Simulation summary

According to SevenNet-l3i5 (machine-learned potential), orthorhombic Al$_5$Sb$_3$Se$_3$ [Pmm2] (+2.4% [010] uniaxial strain) has a mean atomic volume of 29.8 Å^3/atom. When ZnAl2Se4 (I-4) is measured, the volume is 23.58 Å³/atom (diffraction). According to rev-vdW-DF2, rhombohedral zinc aluminum selenide (ZnAl$_2$Se$_4$) [R$\bar{3}$m] has a mean atomic volume of 23.7 Å^3/atom. At the EAM (force field) level, orthorhombic Al$_7$CoCu$_4$ [Cmm2] shows a mean atomic volume of 15.3 Å^3/atom. At the r2SCAN+rVV10 level, ordered IrI₂.₅Br₀.₅ [Cm] shows a mean atomic volume of 31.8 Å^3/atom. At the r2SCAN level, orthorhombic Mg$_2$PdSr [Cmcm] shows a mean atomic volume of 25.4 Å^3/atom. At the SevenNet-0 (machine-learned potential) level, Ga5P2BiSb2 [R3m] shows a mean atomic volume of 26.6 Å^3/atom. According to CHGNet 0.3.0 (machine-learned potential), trigonal F$_6$LiNaV [P312] has a mean atomic volume of 12.0 Å^3/atom. According to PET-OMat-S (machine-learned potential), rhombohedral Al$_2$As$_3$Ga$_5$Sb$_4$ [R3m] has a mean atomic volume of 27.3 Å^3/atom. According to r2SCAN, hexagonal CCdZr$_2$ [P6$_3$/mmc] has a mean atomic volume of 18.4 Å^3/atom. Experimentally, CuF2 (P21/c) has a volume of 11.45 Å³/atom (diffraction). At the PBEsol level, rutile copper(II) fluoride [P4$_2$/mnm] shows a mean atomic volume of 11.2 Å^3/atom. Measurements on unstrained MgSiP2 (I-42d) find a volume of 20.65 Å³/atom (diffraction). At the PET-OMAD-S (machine-learned potential) level, chalcopyrite magnesium silicon phosphide (+1% [100] uniaxial strain) shows a mean atomic volume of 20.7 Å^3/atom. At the BLYP level, tetragonal Au$_4$LaSn$_4$Sr [P4mm] shows a mean atomic volume of 27.9 Å^3/atom. According to PET-OMAD-S (machine-learned potential), Co4Ga3Sn [P4/mmm] (+1.5% uniaxial strain along [100]) has a mean atomic volume of 12.3 Å^3/atom. According to r2SCAN, orthorhombic AlB$_4$Mn$_2$Ta [Pmmm] has a mean atomic volume of 9.6 Å^3/atom. As measured, C10H14MgN4O8 (P-1) at ambient pressure has a volume of 9.69 Å³/atom (293 K, diffraction). At the HSE06+D3 level, triclinic C$_{10}$H$_{14}$MgN$_4$O$_8$ [P$\bar{1}$] (pressurized to 1 GPa) shows a mean atomic volume of 8.8 Å^3/atom. According to HSE06, tetragonal Ge$_4$IrNi$_4$PdSi$_2$ [I4mm] ((100) in-plane biaxial strain of +1.6%) has a mean atomic volume of 13.9 Å^3/atom. According to HSE06, orthorhombic B$_6$CaCrV [Imm2] ((001) in-plane biaxial strain of -0.8%) has a mean atomic volume of 9.2 Å^3/atom. In the lab, C4H4FN3O (P21/c) at ambient pressure shows a volume of 9.46 Å³/atom (150 K, diffraction). At the HSE06+D3 level, monoclinic C$_4$H$_4$FN$_3$O [P2$_1$/c] (pressurized to 6 GPa) shows a mean atomic volume of 7.7 Å^3/atom. According to MEAM (force field), Fe3Co [Immm] (+3% biaxial strain in the (010) plane) has a mean atomic volume of 12.1 Å^3/atom. When unstrained TiO2 (Pnma) is measured, the volume is 11.43 Å³/atom (diffraction). At the SevenNet-0 (machine-learned potential) level, ramsdellite-type titanium dioxide ((100) in-plane biaxial strain of -1%) shows a mean atomic volume of 11.7 Å^3/atom. At the r2SCAN level, orthorhombic yttrium diselenide (YSe$_2$) [Immm] shows a mean atomic volume of 25.8 Å^3/atom. At the PBEsol level, Ti3Au2In [P4/mmm] (at 16 GPa) shows a mean atomic volume of 15.5 Å^3/atom. When BaCu2Se2 (Pnma) is measured, the volume is 21.75 Å³/atom (diffraction). At the BEEF-vdW level, orthorhombic BaCu$_2$Se$_2$ shows a mean atomic volume of 22.8 Å^3/atom. At the PBEsol level, tetragonal Ge$_2$LaOs$_2$ [I4/mmm] shows a mean atomic volume of 18.4 Å^3/atom. Experiment gives CoCrPt2 (P4/mmm) a volume of 13.66 Å³/atom (diffraction). According to HSE06, tetragonal CoCrPt$_2$ [P4/mmm] (remark: doubtful) has a mean atomic volume of 14.4 Å^3/atom. At the PBEsol level, trigonal ordered Hf$_{0.5}$Zr$_{0.5}$SiC$_2$ [P3m1] shows a mean atomic volume of 13.1 Å^3/atom. According to r2SCAN0, tetragonal ordered Mg$_{0.5}$Cd$_{0.5}$S [P4/mmm] has a mean atomic volume of 19.0 Å^3/atom. According to r2SCAN, TiWRu3Co3 [P-4m2] (-1% biaxial strain in the (100) plane) has a mean atomic volume of 12.6 Å^3/atom. According to PBEsol, RuMo4Ni [P3m1] has a mean atomic volume of 14.4 Å^3/atom. According to HSE06+D3, rhombohedral Bi$_2$CdS$_4$ [R$\bar{3}$m] has a mean atomic volume of 24.5 Å^3/atom. At the r2SCAN level, ZnSnCl6 [R-3] shows a mean atomic volume of 23.1 Å^3/atom. At the r2SCAN level, LiLuNiGe [F-43m] shows a mean atomic volume of 14.6 Å^3/atom.